GaAlS3 in Cmc2_1 by HSE06+D3 => volume 19.7 Å³/atom
TiIr7 in Fm-3m by PET-OMat-S (machine-learned potential) => bulk modulus 311 GPa
tetragonal CsAuBr3 perovskite, -0.8% biaxial strain in the (001) plane by MACE-MPA-0+D3(BJ) (machine-learned potential) => energy relative to the unstrained cell 0.537 meV/atom, mean in-plane stress, positive in tension -0.328 GPa
C16H30Si2 in P-1, at 1.5 GPa by rVV10 (remark: doubtful: the cell isn't fully relaxed) => volume 8.1 Å³/atom [measured: C16H30Si2 (P-1) at ambient pressure: volume = 9.78 Å³/atom (178 K, diffraction)]
MgTlAlTe4 in I-4 by PBEsol => lowest optical phonon at the zone centre (negative if imaginary) 45.18 cm⁻¹
SnBr2I2 in C2/c, at 1 GPa by r2SCAN+D3(BJ) (remark: doubtful) => electron effective mass 1.76 m_e
Ga4N2AsSb in P-4m2 by r2SCAN => density of states within about 0.2 eV of the Fermi level 0.222 states/eV per atom
Ti6IrCu in Pm-3 by SevenNet-l3i5 (machine-learned potential) => shear modulus (Hill average) 40.74 GPa, Young's modulus (Hill average) 111.1 GPa, elastic constant C11 201.0 GPa, elastic constant C12 103.7 GPa, elastic constant C44 36.18 GPa, Poisson's ratio (Hill average) 0.364